{"compound": "AuSe (gold selenide)", "space_group": "P63mc", "method": "PBE+D3(BJ)", "volume per atom [Å3/atom]": 25.1, "experiment": "AuSe (C2/m): volume = 23.02 Å³/atom (diffraction)"}
{"compound": "orthorhombic ZnGeN2", "space_group": "Pna21", "system": "+3% biaxial strain in the (001) plane", "method": "LDA", "effective mass of electrons [m_0]": 0.17}